Formula; Space group; Case; experimental value; Method; Remark; Result
Ag1 As4 Ba2 Li3 Sr2; Imm2, #44; -; -; GGA-PBEsol; -; "longitudinal wave speed cL in a polycrystal 4.211 km s⁻¹; transverse sound velocity vt of the polycrystalline aggregate 2.567 km s⁻¹; Debye characteristic temperature from elastic data 289.3 K"
Ag1 Sc1 Se2; R3m, #160; -; -; HSE06; -; calculated Eg 1.8 eV
Ba1 Pb2 Sn1 Te4; P4/mmm, #123; -; -; MACE-MPA-0 (machine-learned potential); -; V/N 37 Å³ per atom
Na3LiSr2O4; Cm; -; -; r²SCAN; -; me* 0.41 m₀
rhombohedral boron nitride; -; -; optical gap = 5.95 eV (3-layer polytype, 8 K, micro-photoluminescence); OFR2; -; calculated Eg 4.1 eV
3R-niobium disulfide; -; +1% biaxial strain in (0001), no Poisson relaxation; -; rVV10; -; "density of states within about 0.2 eV of the Fermi energy 1.038 states/eV per atom; ⟨vF⟩ 1.975 10⁵ m/s; elastic strain energy 2.973 meV per atom; average in-plane stress (tensile positive) 2.212 GPa"
Co1 In2 Ni1 Sb2; R3m, #160; -; -; GGA-PBEsol; -; calculated Eg 0.0 eV
SrMgZn2Si2; P-3m1; -; -; optB86b-vdW; -; V/N 20 Å³ per atom
hexabromodisilane (SiBr3); R-3, #148; at a pressure of 4 GPa; -; HSE06+D3; without LO-TO splitting; top zone-centre optical mode 590 cm-1
TiNbN; P4/nmm; -; -; AM05; -; density of states within about 0.4 eV of the Fermi energy 0.581 states/eV per atom
Ru2 V1; Immm, #71; biaxially strained by -0.8% in the (100) plane; -; r²SCAN; -; "a 2.733 Å; b-axis length 3.646 Å; c-axis lattice parameter 8.063 Å; D_calc 10.46 g/cm3; average nearest-neighbor distance 2.635 Å; minimum first-shell distance around Ru 2.635 Å"
K1 S2 Sb1; C2/c, #15; uniaxially strained by +0.75% along [010]; unstrained K1 S2 Sb1 (C2/c): band gap = 1.67 eV (polycrystal, 300 K, database entry flagged as not calculated); GGA-PBEsol; -; calculated minimum direct band gap 1.480 eV
thallium cobalt trichloride (TlCoCl3); P6_3/mmc, #194; -2.4% biaxial strain in (10-10), no Poisson relaxation; -; r²SCAN; -; maximum local spin moment 2.595 μB
Hf2Ge; I4/mcm; -; -; rev-vdW-DF2; -; V/N 19 Å³ per atom
N1 P7 Sn4; R3, #146; -; -; r²SCAN; doubtful; formation energy 0.1 eV per atom
Ra1 S1 Sr1 Te1; R3m, #160; -; -; GGA-PBEsol; -; me* 0.40 m₀
As2 Ga1 In3 Sb2; Cm, #8; -; -; GGA-PBEsol; -; Debye characteristic temperature from elastic data 226.2 K
Al4 As2 P1 Sb1; P-42m, #111; -; -; GFN1-xTB (tight binding); -; lowest ω_opt(Γ) (< 0 if imaginary) 28.25 cm-1
As1 Na1 Sn1; P3m1, #156; -; -; GGA-PBEsol; doubtful; εs 19
B2 C8 Hg1 P8; P-3m1, #164; -; -; r²SCAN+D3(BJ); doubtful; hole effective mass mh* harmonically averaged over directions 1.958 m₀
Al4 Ge3 Mn4 Si1; I4mm, #107; -; -; SevenNet-l3i5 (machine-learned potential); -; V/N 15 Å³ per atom
MnPt5; Cmmm; +1% biaxial strain in the (010) plane; -; PET-OMat-S (machine-learned potential); -; lowest ω_opt(Γ) (< 0 if imaginary) 90.04 cm-1
Pb5 Sn1 Te6; C2/m, #12; biaxially strained by +1.5% in the (100) plane; -; HSE06; -; lowest ω_opt(Γ) (< 0 if imaginary) -35.54 cm-1
Ba1 Ga2 Pd2 Sr1; P-3m1, #164; -; -; MACE-MPA-0 (machine-learned potential); -; formation energy -0.6 eV per atom